[DFT (PBEsol)] intermetallic RuCu2Co2 (I4/mmm, No. 139): magnetic moment = 0.62 μB/atom
[DFT (PBE)] WVS2Se2 (P-6m2): magnetic moment = 0.11 μB/atom
[DFT (PBE)] BaCaVO4 (barium calcium vanadium oxide) (I4mm, No. 107), -1.5% (100) biaxial strain: magnetic moment = 0.12 μB/atom
[DFT (PBE)] L10 FeNi, under 1.5 GPa pressure: magnetic moment = 1.63 μB/atom [experiment: Fe0.5Ni0.5 (alloy, Fm-3m) at ambient pressure: saturation moment per atom 1.56 μB (single crystal, 300 K, disordered, volume magnetization)]
[DFT (PBE)] Ru3MnO8 (C2/m), +1.5% biaxial strain in the (001) plane: magnetic moment = 0.15 μB/atom
[hybrid DFT (HSE06)] dilithium iron tetrachloride (Cmmm, No. 65): magnetic moment = 0.57 μB/atom
[DFT (PBE)] NbCrCN (R3m, No. 160): magnetic moment = 0.47 μB/atom
[BLYP] NbVO4 (niobium vanadium oxide) (I-4m2, No. 119): magnetic moment = 0.31 μB/atom
[BLYP] intermetallic PdFe (P-6m2, No. 187): magnetic moment = 1.60 μB/atom [experiment: Fe0.5Pd0.5 (alloy, Fm-3m): saturation moment per atom 1.604 μB]
[DFT (PBE)] intermetallic RhCo (P-3m1, No. 164), uniaxial ε_[11-20] = +1%, ε⊥ = 0: magnetic moment = 0.00 μB/atom
[WC] Fe2CoNi5 (Pmmm), -1.6% biaxial strain in the (100) plane: magnetic moment = 1.30 μB/atom
[DFT (LDA)] VSbO3 (P4mm) (remark: not the ground state): magnetic moment = 0.00 μB/atom
[DFT (PBEsol)] MgGd2Ge2 (magnesium gadolinium germanide) (P4/mbm, No. 127), +0.5% (100) biaxial strain: magnetic moment = 2.83 μB/atom
[DFT (LDA)] LaMnSi (lanthanum manganese silicide) (P4/nmm, No. 129), ferromagnetic (001) sheets with alternating magnetization: magnetic moment = 0.00 μB/atom [experiment: LaMnSi (PbFCl type, P4/nmm): saturation moment per atom 0.08 μB]
[DFT (PBE)] intermetallic Fe2Ni (P-3m1, No. 164), -1.2% (0001) biaxial strain: magnetic moment = 1.93 μB/atom
[DFT (LDA)] C14 Laves phase Fe2Nb (P6_3/mmc, No. 194), -4.5% biaxial strain parallel to (0001), zero out-of-plane strain: magnetic moment = 0.13 μB/atom
[WC] manganese mononitride (I-4m2, No. 119), +1.5% (001) biaxial strain: magnetic moment = 0.00 μB/atom
[DFT (PBE)] intermetallic MnFeCoNi (Pmmm, No. 47): magnetic moment = 2.15 μB/atom [experiment: MnFeCoNi (fcc, Fm-3m): saturation moment per atom 0.19 μB (as-cast, not at 0 K)]
[hybrid DFT (HSE06)] Na4CrPtF12 (sodium chromium platinum fluoride) (R-3m, No. 166): magnetic moment = 0.11 μB/atom
[DFT (r2SCAN)] intermetallic MnFeNi6 (P4/mmm, No. 123): magnetic moment = 1.32 μB/atom
[rev-vdW-DF2] VSnS2Se2 (P3m1), on the lattice of NbSnS2Se2: magnetic moment = 0.17 μB/atom
[PW91] intermetallic AuMn (Pm-3m, No. 221) (remark: not the ground state): magnetic moment = 2.03 μB/atom
[DFT (PBEsol)] Co3Cu3Cd2N2 (cobalt copper cadmium nitride) (P-4m2, No. 115), +0.8% (001) biaxial strain: magnetic moment = 0.19 μB/atom
[DFT (r2SCAN)] intermetallic LaMnZn2 (P4/mmm, No. 123), -1.5% (001) biaxial strain: magnetic moment = 0.90 μB/atom
[hybrid DFT (HSE06)] NiAlF5 (nickel aluminum fluoride) (C2/m, No. 12), +1.6% (001) biaxial strain: magnetic moment = 0.00 μB/atom
[DFT (PBE)] intermetallic CoMn (Pm-3m, No. 221): magnetic moment = 2.01 μB/atom
[DFT (PBEsol)] PbTi2NbO6 (lead titanium niobium oxide) (P4/mmm, No. 123): magnetic moment = 0.00 μB/atom
[revPBE] cobaltous bromide, two-dimensional crystal, uniaxial strain εxx = +1.6%, x ∥ shortest lattice vector: magnetic moment = 1.00 μB/atom
[DFT (PBE)] CdCu5O6 (cadmium copper oxide) (P3m1, No. 156): magnetic moment = 0.16 μB/atom
[LDA (VWN)] γ′-Fe4C: magnetic moment = 1.58 μB/atom
[PW91] LaCrGe3 (lanthanum chromium germanide) (P6_3/mmc, No. 194), -3% (0001) biaxial strain: magnetic moment = 0.27 μB/atom [experiment: unstrained LaCrGe3 (hexagonal, P63/mmc): saturation moment per atom 0.25 μB]
[mBJ] CdCoTe2 (P-4m2): magnetic moment = 0.00 μB/atom